CuPt-type In0.5Al0.5P was studied in DFT (r2SCAN), where its volume equals 23.0 Å³ per atom. O4SnZn2 in Pbam, orthorhombic was studied in DFT (PBE), where its volume equals 12.0 Å³ per atom. WMo in Cmme was studied in PET-OMat-S (machine-learned potential), where its volume equals 16.0 Å³ per atom. Al3B2GaN6 in Cm, monoclinic was studied in DFT (PBE), where its volume equals 9.1 Å³ per atom. Within rigid-ion Morse (force field), cubic CaTiO3 in Pm-3m is found to have a volume of 11.4 Å³ per atom. Experiment gives CaTiO3 (Pnma) a volume of 11.18 Å³/atom (diffraction). Within SevenNet-0 (machine-learned potential), CdZnO2 in P3m1 is found to have a volume of 14.6 Å³ per atom. Within DFT (PBE), Al3GaIn4N8 in Pm, monoclinic is found to have a volume of 13.4 Å³ per atom. ordered Si0.25Ge0.75O2 in P3m1, trigonal was studied in DFT (PBEsol), where its volume equals 19.8 Å³ per atom. Within SevenNet-l3i5 (machine-learned potential), K6O5S in P31m, trigonal is found to have a volume of 20.7 Å³ per atom. Within rigid-ion Morse (force field), stishovite (O2Si) in P42/mnm, tetragonal is found to have a volume of 8.4 Å³ per atom. Experimentally, it has a volume of 7.76 Å³/atom (diffraction). Pt2Au in C2/c was studied in DFT (PBEsol), where its volume equals 15.7 Å³ per atom. Within DFT (PBEsol), tetragonal BaO3Pb in I4/mcm, tetragonal is found to have a volume of 15.7 Å³ per atom. In experiments on BaO3Pb (C2/m), the volume is 15.47 Å³/atom (diffraction).